| crystal | space group | system | method | remark | result | measured |
|---|---|---|---|---|---|---|
| Pt2Pd2Te6SeS | Cm | - | revTPSS | doubtful: it includes the strain energy of another functional's geometry | energy of mixing from PtPdTe3Se and PtPdTe3S in the P3m1 structure 1.000 meV/atom | - |
| Mg4S2SeTe | Cm | - | DFT-HSE06 | - | volume 20 Å³/atom | - |
| Na$_{2}$KAsS$_{4}$ | I$\bar{4}$2m, tetragonal | - | DFT (LDA) | - | electron effective mass 0.64 m_e | - |
| ordered In$_{0.5}$Ga$_{0.5}$S | I4/mcm, tetragonal | - | DFT-r2SCAN | - | bulk modulus 39 GPa | - |
| ordered Hg$_{0.2}$Zn$_{0.8}$Te | R3m, rhombohedral | at 1.5 GPa | DFT-HSE06 | without LO-TO splitting | highest zone-center phonon 202 cm-1 | - |
| ordered PbS$_{0.5}$Se$_{0.5}$ | R$\bar{3}$m, rhombohedral | - | AM05 | - | calculated band gap 0.4 eV | PbS0.5Se0.5 (alloy, Fm-3m): band gap 0.33 eV (300 K) |
| In$_{4}$NSbPAs | Cm, monoclinic | -0.75% uniaxial strain along [010] | HISS+SOC | - | energy relative to the unstrained cell 0.414 meV/atom; uniaxial stress, positive in tension -0.671 GPa | - |
| ordered In$_{0.6}$Al$_{0.4}$P | I$\bar{4}$m2, tetragonal | - | DFT-r2SCAN | - | volume 23 Å³/atom | - |